First-principles data

rev-vdW-DF2 run on SnWSe4 (space group P2/m) finished: mean atomic volume = 24.0 Å³/atom
rev-vdW-DF2 run on Sn (space group Ia-3), +2% uniaxial strain along [001] finished: N(E) within ~0.2 eV of EF = 0.318 states/eV per atom, energy relative to the unstrained structure = 1.843 meV per atom, uniaxial stress σ (positive in tension) = 0.840 GPa
PET-OMat-S (machine-learned potential) run on cubic SrRuO3, at 12 gigapascals (remark: not the ground state) finished: mean atomic volume = 11.7 Å³/atom; vs observed: SrRuO3 (Pnma) at ambient pressure: volume 12.08 Å³/atom (diffraction)
DFT (LDA) run on CoB (space group Pnma) (remark: doubtful) finished: N(E) within ~0.2 eV of EF = 0.159 states/eV per atom